{"compound": "PbBiInTe4", "space_group": "No. 119", "method": "r²SCAN", "E_f [eV per atom]": -0.24}
{"compound": "Ge5Si", "space_group": "P3m1", "method": "MACE-MPA-0 (machine-learned potential)", "remark": "without LO-TO splitting", "highest phonon wavenumber at q = 0 (without LO–TO splitting) [cm⁻¹]": 346}
{"compound": "W2MoS6", "system": "two-dimensional (2D) nanosheet, biaxially strained in plane by +1%", "method": "HSE06", "ionization energy [eV]": 6.21}
{"compound": "Zr2SnTiO8", "space_group": "No. 121", "method": "r²SCAN", "remark": "doubtful: the cell is unstable against strain in DFT", "elastic constant C11 [GPa]": 413.5, "elastic constant C12 [GPa]": 148.3, "elastic constant C13 [GPa]": 108.0, "elastic constant C33 [GPa]": 270.5, "elastic constant C44 [GPa]": 20.83}
{"compound": "hcp Ru", "space_group": "P63/mmc", "system": "+1.5% biaxial strain in the (0001) plane", "method": "rev-vdW-DF2", "DOS within ~0.2 eV of EF [states/eV per atom]": 0.812, "⟨vF⟩ [10⁵ m/s]": 6.673, "elastic strain energy [meV/atom]": 11.96, "mean in-plane normal stress in the tension-positive convention [GPa]": 9.024}
{"compound": "In6Sb5Bi", "space_group": "No. 115", "method": "PBE", "remark": "without LO-TO splitting", "highest phonon wavenumber at q = 0 (without LO–TO splitting) [cm⁻¹]": 170}
{"compound": "ordered Sn0.75Ge0.25O", "space_group": "No. 8", "method": "SevenNet-0 (machine-learned potential)", "remark": "doubtful: it includes the strain energy of another functional's geometry", "E_f [eV per atom]": -1.25}
{"compound": "Sn2ZrGeS4Se4", "space_group": "No. 5", "method": "GLLB-SC", "calculated minimum vertical band gap [eV]": 2.673}
{"compound": "ordered In0.5Al0.5N", "space_group": "No. 33", "lab value": "In0.5Al0.5N (alloy, wurtzite, P63mc): optical gap 2.56 eV (film, sputtered on sapphire, degenerate n-type 10^20-10^21 cm-3, Burstein-Moss shifted)", "method": "HSE06@PBE", "calculated band gap [eV]": 2.59}
{"compound": "CsBa2AsBr2", "space_group": "No. 187", "method": "PBE", "remark": "without LO-TO splitting", "highest phonon wavenumber at q = 0 (without LO–TO splitting) [cm⁻¹]": 152}
{"compound": "ordered AlAs0.75Sb0.25", "space_group": "No. 8", "system": "(010) biaxial strain, ε∥ = +4.5%, ε⊥ = 0", "method": "GFN1-xTB (tight binding)", "elastic strain energy [meV/atom]": 39.14, "mean in-plane normal stress in the tension-positive convention [GPa]": 5.561}
{"compound": "MnP-type NiSi", "space_group": "No. 62", "system": "biaxially strained by +0.5% in the (001) plane", "lab value": "NiSi (Pnma): a = 5.173, b = 3.338, c = 5.605 Å (diffraction, on the paper's own axes); unstrained NiSi (Pnma): density 5.92 g/cm³", "method": "PBEsol", "unit cell dimension a [angstrom]": 5.107, "b-axis lattice constant [angstrom]": 3.392, "c [angstrom]": 5.477, "mass per unit volume [g/cm³]": 6.074, "average distance from each atom to its closest neighbor [angstrom]": 2.268, "d_min(Si–first shell) [angstrom]": 2.268}
{"compound": "Hg2STe", "space_group": "P3m1", "system": "+2% biaxial strain in the (0001) plane, other dimensions held", "method": "AM05", "calculated band gap [eV]": 0.00}
{"compound": "Cd5S2SeTe2", "space_group": "No. 119", "system": "-2.4% [001] uniaxial strain", "method": "Stillinger-Weber (force field)", "mean atomic volume [Å³ per atom]": 28.6}
{"compound": "Fe4Pd2PtNi", "space_group": "No. 12", "method": "PBEsol", "net spin moment [Bohr magnetons per atom]": 1.64}
{"compound": "GaAl3S4", "space_group": "I-42m", "method": "PBEsol", "mean atomic volume [Å³ per atom]": 19.6}